Calculated properties

rVV10+SOC predicts that MgZnTh2N4 (Pmm2) has an atomic volume of 16.1 Å3/atom.

HSE06 predicts that HfTaW2C4 (Cmmm, #65) has an atomic volume of 10.9 Å3/atom.

LDA predicts that NaAg2YCl6 (R-3, #148) has an atomic volume of 23.6 Å3/atom.

In the lab, unstrained Ca3SiO5 (R3m) shows a volume of 13.10 Å³/atom (diffraction). PBEsol predicts that rhombohedral Ca3SiO5 (R3m, #160) (ε_[0001] = +1%, uniaxial) has an atomic volume of 13.5 Å3/atom.

vdW-DF-cx gives Au2Ni3AgIn2 (C222, #21) an atomic volume of 15.3 Å3/atom.

r2SCAN gives Tl3In2P3S3 (Pmm2) an atomic volume of 27.9 Å3/atom.

PET-OMAD-S (machine-learned potential) gives Li3MoO3F3 (R3, #146) (P = 6 GPa) an atomic volume of 9.4 Å3/atom.

PET-OMAD-S (machine-learned potential) predicts that Sr2N2Cl (C2/c, #15) has an atomic volume of 19.3 Å3/atom.

r2SCAN predicts that Ba2CuO2F (R-3m, #166) has an atomic volume of 21.5 Å3/atom.

Measurements on AgInS2 (R-3m) find a volume of 19.76 Å³/atom (diffraction). r2SCAN predicts that AgInS2 (P-4m2) has an atomic volume of 24.6 Å3/atom.

r2SCAN predicts that RbPbTlBr6 (P312, #149) (biaxially strained by +0.75% in the (11-20) plane) has an atomic volume of 40.7 Å3/atom.

r2SCAN predicts that AgCuZnSiSe4 (I-4, #82) (biaxially strained by -1% in the (100) plane) has an atomic volume of 22.4 Å3/atom.